First-principles data

formula	symmetry	system	measured	method	remark	result
Mg3SnS4	P4/mmm, no. 123	+3.6% shear, axes [100] and [001]	-	PBEsol	-	wavenumber of the lowest-lying optical phonon at the Brillouin zone centre (negative if imaginary) 63.77 cm⁻¹
TaCu3	P4/mmm, no. 123	-	-	PBEsol	-	a 2.712 Å; unit-cell parameter c 7.057 Å; theoretical density 11.89 g cm⁻³; mean nearest-neighbour (NN) spacing 2.541 Å
SrYCuSe3	Cmcm, no. 63	-	-	PBEsol	without LO-TO splitting	highest-frequency Γ mode without LO–TO splitting 208 cm⁻¹
Zr2Zn	I4/mmm	-	-	PBEsol	-	density of electronic states g(E) within roughly 0.2 eV on either side of the Fermi level 1.094 states/eV per atom; mean Fermi velocity ⟨v_F⟩ 3.303 10⁵ m/s; unscreened plasma energy averaged over polarisation directions 4.490 eV; in-plane Drude plasma frequency 4.733 eV; free-carrier plasma energy in the c direction 3.960 eV; direction-averaged ρλ 9.468 10⁻¹⁶ Ω m²
MgGaAlSeSTe2	P1, no. 1	-	-	AK13	-	calculated bandgap 2.6 eV
T2-MgAl2C2	P-3m1	-	volume 11.49 Å³/atom (298 K, diffraction)	LDA	-	volume 11 A^3/atom
Cu2CdSnSeTe3	Cm, no. 8	-1.5% uniaxial deformation along [010]	-	PBEsol	-	volume 28 A^3/atom
PtRhCuAl3	Pmm2	-	-	HSE06	-	density of electronic states g(E) within roughly 0.2 eV on either side of the Fermi level 0.336 states/eV per atom
AgAuCl4	C2/c, no. 15	biaxial ε_∥ = +1%, (001) plane	-	PBEsol+D3(BJ)	-	calculated direct band gap 0.567 eV
Ba3Hf2O7	I4/mmm, no. 139	-	-	evGW0@r2SCAN	-	calculated direct band gap 5.204 eV
Lu2AlGaN4	C2/m	on the lattice of Sc2AlGaN4	-	PBEsol	doubtful	static dielectric constant 29
NaLiO	F-43m, no. 216	-	-	SOGGA	-	calculated direct band gap 2.941 eV